{"compound": "trigonal TaGeSi (0001)", "space_group": "P3212, #153", "system": "11.1 Å thick layer", "method": "PBEsol", "electronic DOS in a window of about ±0.2 eV centered on the Fermi energy [states/eV per atom]": 0.680}
{"compound": "tetragonal BaRhAgAs2 (100)", "space_group": "I-4m2, #119", "system": "8.9 Å thick layer", "method": "PBEsol", "electronic DOS in a window of about ±0.2 eV centered on the Fermi energy [states/eV per atom]": 0.472}
{"compound": "1T-CrTe2", "space_group": "P-3m1, #164", "method": "rev-vdW-DF2", "net magnetic moment μ [μB/atom]": 0.80, "lab value": "saturation moment per atom = 0.5667 μB"}
{"compound": "Co2HfSi2", "space_group": "I4/mmm", "system": "(100) surface, 7.4 Å film", "method": "SevenNet-l3i5 (machine-learned potential)", "surface energy γ [J/m2]": 2.15}
{"compound": "C", "space_group": "Fd-3m", "system": "(110) surface, 5.1 Å film, hydrogen-capped", "method": "PBEsol", "valence band maximum below the vacuum level [eV]": 3.49}
{"compound": "CdZn2Te3", "space_group": "Cm", "system": "neutral Cd vacancy (site 2 of 2), 36-atom cell, from the pure elements", "method": "PBE", "defect formation energy [eV]": 2.20}
{"compound": "SrHfZn4Sb4", "space_group": "P2/m", "system": "In substituting for Zn (7-fold site), 12.5% In", "method": "PBE", "electronic DOS in a window of about ±0.4 eV centered on the Fermi energy [states/eV per atom]": 0.374}
{"compound": "β-GaS", "space_group": "P63/mmc, #194", "system": "nanosheet, 1L", "method": "r2SCAN+D3(BJ)", "electron affinity χ [eV]": 3.73}
{"compound": "Al3Sn", "space_group": "I4/mmm", "method": "r2SCAN", "computed bandgap [eV]": 0.00}
{"compound": "Cd2SeS", "space_group": "Cm", "method": "Stillinger-Weber (force field)", "K_0 [GPa]": 57}
{"compound": "TiZr2SiO8", "space_group": "C2/m", "method": "rigid-ion Morse (force field)", "elastic-constant Debye temperature T_D [K]": 747.4}
{"compound": "altaite (PbTe)", "system": "(001) face, 6.4 Å thick layer", "method": "TPSS", "remark": "doubtful: the k-points may have missed a band edge, or a crossing of bands", "valence band maximum below the vacuum level [eV]": 4.41, "lab value": "PbTe (Fm-3m): ionisation energy = 5 eV (photoemission threshold)"}
{"compound": "Cu3Se2", "space_group": "P-421m", "system": "(100) surface, 12.8 Å film", "method": "PBE", "average nearest-neighbor distance [Å]": 2.381, "separation of the film's two opposite outermost atomic planes [Å]": 12.50, "shortest interatomic distance [Å]": 2.314}
{"compound": "chalcopyrite CuAlTe2 (110)", "system": "10.8 Å thick layer", "method": "HSE06", "computed direct gap E_g,dir [eV]": 2.068, "lab value": "bulk CuAlTe2 (I-42d): band gap = 2.06 eV"}
{"compound": "monoclinic WMoTe4", "space_group": "Cm, #8", "method": "LDA", "harmonic average of the effective mass of holes over crystal directions [m0]": 1.520}
{"compound": "orthorhombic MoO3", "space_group": "Cmcm, #63", "method": "PET-OMAD-S (machine-learned potential)", "K_0 [GPa]": 110}
{"compound": "CdAs2O6", "space_group": "P-31m", "method": "MACE-MPA-0 (machine-learned potential)", "enthalpy of formation [eV atom⁻¹]": -1.42}
{"compound": "D019 Mg3Sn", "method": "LDA", "unit cell dimension a [Å]": 6.196, "cell length c [Å]": 5.130, "mass density [g/cm3]": 3.732, "average nearest-neighbor distance [Å]": 3.090, "shortest interatomic distance [Å]": 3.087}
{"compound": "Pt2GeSi", "space_group": "Pmc21", "system": "In substituting for Ge, 1 in 8", "method": "PBEsol", "remark": "doubtful: it includes the strain energy of another functional's geometry", "substitution energy [eV]": 0.14}
{"compound": "trigonal Ti2S3Se", "space_group": "P3m1, #156", "system": "neutral sulfur vacancy (VS) (site 3 of 3), pure-element reservoirs, 24-atom supercell", "method": "PBE+D3(BJ)", "defect formation energy [eV]": 3.07}
{"compound": "rhombohedral Co3Sn2S2", "space_group": "R-3m, #166", "method": "PBEsol", "remark": "doubtful: the moment doesn't fit the electron count, so bands are partly filled on this k-mesh", "largest atomic spin magnetic moment [Bohr magnetons]": 0.307, "lab value": "ordered moment = 0.28 μB (rhombohedral shandite, single crystal, for Co, 8 K, elastic neutron scattering)"}
{"compound": "B1 CsCl (001)", "system": "10.3 Å thick layer", "method": "PBE+D3", "electron affinity χ [eV]": 0.45}
{"compound": "orthorhombic ZrTi3S8", "space_group": "Cmmm, #65", "method": "MACE-MPA-0+D3(BJ) (machine-learned potential)", "ω_max(Γ) of the simulation cell [cm⁻¹]": 395.2}
{"compound": "tetragonal Hf3ZrO8", "space_group": "P-4m2, #115", "system": "neutral zirconium vacancy (VZr), periodic cell with 48 atoms", "method": "PBEsol", "mean radial displacement of the defect's first coordination shell (positive outward) [Å]": 0.082, "maximum atomic displacement in the host lattice [Å]": 0.175}